NaKSO4 (#156) / DFT-r2SCAN / average volume per atom: 13.8 Å³ per atom; vs experiment: volume = 13.96 Å³/atom (diffraction)
Ni2LaSi2 (#139) / DFT-r2SCAN / average volume per atom: 16.2 Å³ per atom